Pmc21 AlInN2(010) [wurtzite (10-10)] on P3121 Se(10-10)
functional: r²SCAN+rVV10
work per unit area to separate the interface into two free surfaces: 0.987 J/m^2
shortest interfacial contact distance: 1.81 Å
interface dipole: -0.336 eV

K₃HSe₂O₈ (tripotassium hydrogen diselenate) (space group C2/c)
functional: r²SCAN+rVV10
V/N: 14.9 Å³ per atom
measured: volume = 15.53 Å³/atom (diffraction)

Ir (111)/monolayer WSi₂N₄ contact
functional: r²SCAN+rVV10 with HSE06 band edges
remark: this method failed a lab check: a barrier's change between two contacts, against spectra
Schottky barrier height for electrons: 1.81 eV
Schottky barrier height for holes: 0.889 eV

SrPtGa (space group P2₁3)
functional: r2SCAN
net magnetic moment μ: 0.00 μB per atom

TiGe (space group Pnma)
functional: r2SCAN
formation energy: -0.63 eV per atom

Ba₂ZnBi₂ (110)/CuInSe₂ (101) heterostructure
functional: r²SCAN+rVV10 with HSE06 band edges
band offset VBM(film) − VBM(substrate): 0.743 eV
band offset CBM(film) − CBM(substrate): 0.0333 eV

Ca₃SnO (110)/Te₃SeO₈ (001) heterostructure
functional: r²SCAN+rVV10 with HSE06 band edges
band offset VBM(film) − VBM(substrate): 3.85 eV
band offset CBM(film) − CBM(substrate): 0.175 eV

P4/nmm LaSF(001) on R-3m KLaS2(10-14)
functional: r²SCAN+rVV10
work per unit area to separate the interface into two free surfaces: 0.357 J/m^2
shortest interfacial contact distance: 3.06 Å
interface dipole: 0.686 eV

CsBr (110)/cubic ZrO₂ (110) heterostructure
functional: r²SCAN+rVV10 with HSE06 band edges
band offset VBM(film) − VBM(substrate): -0.560 eV
band offset CBM(film) − CBM(substrate): 0.0111 eV

In0.6875Al0.3125As/InAs0.4375P0.5625 on InP(001)
functional: HSE06 + SOC
band offset CBM(second layer) − CBM(first layer): -0.170 eV
band offset VBM(first layer) − VBM(second layer): 0.0637 eV
calculated bandgap of the first layer: 1.00 eV
calculated bandgap of the second layer: 0.896 eV

film of Au (100) on Li₃TaO₄ (001), lattice match 2
functional: r²SCAN+rVV10
remark: this method failed a lab check: work of separation
work per unit area to separate the interface into two free surfaces: 0.808 J/m^2

tetragonal YSi₂ (001)/hexagonal ZnS (101̄0) [4H polytype]
functional: r²SCAN+rVV10 with HSE06 band edges
remark: this method failed a lab check: a barrier's change between two metals on one substrate
Schottky barrier height for electrons: 1.78 eV
Schottky barrier height for holes: 1.66 eV

Al3Ti on amorphous Al2O3
functional: r2SCAN
remark: a learned potential made the glass; this method failed a lab check: effective work function on HfO₂
effective metal work function: 3.79 eV

Ni(001) on CaMoO4(001) (scheelite structure)
functional: r²SCAN+rVV10
film–substrate separation: 1.62 Å

film of Sr₃P₂O₈ (0001) on Si (100)
functional: r²SCAN+rVV10
work per unit area to separate the interface into two free surfaces: 0.591 J/m^2
shortest interfacial contact distance: 1.75 Å
interface dipole: -3.04 eV

LaScO3/CaHfO3 on KTaO3(001)
functional: a dielectric-dependent hybrid + SOC
band offset VBM(first layer) − VBM(second layer): 0.507 eV
calculated bandgap of the first layer: 6.20 eV
calculated bandgap of the second layer: 6.70 eV